Calculated properties

formula, space group, system, functional, remark, result, experiment
orthorhombic Rh6CoPt, Cmmm, -, MACE-MPA-0 (machine-learned potential), -, compression modulus 267 GPa, -
A15 V3Sn, Pm-3n, -1.5% biaxial strain in the (111) plane, PBEsol, "doubtful: the average over energy may be far from the value at the Fermi level itself, and can even change the other way", average DOS within approximately ±0.2 eV of the Fermi level 1.455 states/eV per atom, -
hexagonal Cr4NiGaC2, P-6m2, -, SevenNet-0 (machine-learned potential), -, volume per atom 10.7 Å³/atom, -
rhombohedral FeCo5Pd, R3m, -, PBEsol, -, magnetic moment 1.59 μB per atom, -
FeTaNbO6, Cm, spins parallel, LDA, -, magnetic moment 0.44 μB per atom, -
hexagonal LiTlO, P6_3mc, -, RPA@r²SCAN, -, heat of formation -1.22 eV atom⁻¹, -
orthorhombic CaIrGaSn, Cmc2_1, at 2 GPa, optB88-vdW, -, average DOS within approximately ±0.2 eV of the Fermi level 0.475 states/eV per atom, -
orthorhombic CoCu5Pd3, Imm2, -, PBEsol, -, magnetic moment 0.24 μB per atom, -
zinc blende CdS, -, -, PBEsol, -, Θ_D (elastic) 220.2 K; elastic constant C11 98.55 GPa; elastic constant C12 47.01 GPa; elastic constant C13 64.67 GPa; elastic constant C33 83.08 GPa; elastic constant C44 26.92 GPa, "CdS (wurtzite, P63mc): Debye temperature 219.32 K (from elastic constants)"
monoclinic Zr2YSe4, P2/m, -, GFN1-xTB (tight binding), doubtful: it relaxed to a cell whose proportions differ from the given one's by over 8%, volume per atom 26.0 Å³/atom, -
trigonal Sn3S2Se4, P3m1, -, GLLB-SC, -, "calculated direct gap E_g,dir 1.723 eV", -
beta-quartz SiO2, -, +0.8% uniaxial strain along [0001], optB88-vdW, doubtful, hole eff. mass (directional harmonic avg.) 2.543 m_e, -
tetragonal MgMnSi, P4/nmm, "+2.4% uniaxial strain along [001], other dimensions held", rVV10, -, "average DOS within approximately ±0.2 eV of the Fermi level 0.556 states/eV per atom; degree of spin polarisation around E_F -7.32 %; largest atomic spin magnetic moment 1.905 μ_B; magnetocrystalline anisotropy energy E_MCA (positive favors an easy axis) 0.083 meV atom⁻¹; volumetric magnetocrystalline anisotropy K_mc (positive for easy axis, negative for easy plane) 0.832 MJ/m³; orbital magnetic moment of the most magnetic element 0.031 μ_B", -
Cu4CdAl, C2/m, -, PET-OMAD-S (machine-learned potential), -, heat of formation -0.07 eV atom⁻¹, -
monoclinic C5H14ClN3, P2_1/c, at 8 GPa, PET-OMAD-S+D3(BJ) (machine-learned potential), -, volume per atom 6.3 Å³/atom, "C5H14ClN3 (P21/c) at ambient pressure: volume 8.91 Å³/atom (120 K, diffraction)"
triclinic C16H22O8, P-1, at 2 GPa, r2SCAN, doubtful, CBM effective mass 7.79 m_e, -
FeNi2B, Pnma, +1.5% biaxial strain in the (001) plane, TM, -, magnetic moment 0.73 μB per atom, -
tetragonal ZrPd5Ga, P4/mmm, -2% uniaxial strain along [001], r2SCAN, -, ⟨ε_⊥⟩ 0.758 %, -
trigonal Cd6S2SeTe3, P3m1, -, LAK, -, calculated energy gap 0.71 eV, -
rhombohedral Ti2Ta5, R-3m, -, PBEsol+DMFT, -, calculated energy gap 0.00 eV, -
cubic MnPt2Ga, Fm-3m, -, PBEsol, -, magnetic moment 1.04 μB per atom, -
NbMoRuIr5, Pmm2, -, PET-OMAD-S (machine-learned potential), -, volume per atom 14.3 Å³/atom, -
rhombohedral TlSbTe2, R3m, -, HSE06, -, "calculated direct gap E_g,dir 0.605 eV", -
rhombohedral Fe2Co2Ga, R-3m, -, PBEsol, -, min. optical phonon freq. at Γ (imag. as negative) 197.0 1/cm, -
trigonal Cd5ZnS2Te4, P3m1, -, Stillinger-Weber (force field), -, elastic constant C44 22.93 GPa; ν_VRH 0.288; polycrystalline longitudinal elastic wave velocity v_l 3.825 km/s; S-wave velocity of the polycrystalline material 2.087 km/s; Θ_D (elastic) 223.5 K, -
orthorhombic Ag2FeGeSe4, Pmn2_1, -, PBEsol+DMFT, not the ground state, maximum dynamically screened moment of a d shell in the paramagnetic state 3.798 μ_B; largest instantaneous d-electron local moment 3.855 μ_B, -
tetragonal Ti5Au, P4/mmm, -, PBEsol, -, elastic constant C33 162.5 GPa; elastic constant C44 77.19 GPa; ν_VRH 0.330; polycrystalline longitudinal elastic wave velocity v_l 5.147 km/s; S-wave velocity of the polycrystalline material 2.592 km/s; Θ_D (elastic) 339.4 K, -
monoclinic As4Te5, P2_1/m, at 0.5 GPa, r²SCAN+D3(BJ), -, calculated energy gap 0.74 eV, -
trigonal In5GaP3Sb3, P3m1, -, MACE-MPA-0 (machine-learned potential), -, min. optical phonon freq. at Γ (imag. as negative) 22.74 1/cm, -
triclinic C11H20N2O3, P1, -, r²SCAN+D4, doubtful: the cell isn't fully relaxed, volume per atom 8.2 Å³/atom, "volume 8.64 Å³/atom (298 K, diffraction)"
tetragonal Sr4Sb2S, I4/mmm, -, HSE06, -, CBM effective mass 0.30 m_e, -
Zn4SeTe2S, Cm, +1.6% uniaxial strain along [001], PBEsol, -, CBM effective mass 0.11 m_e, -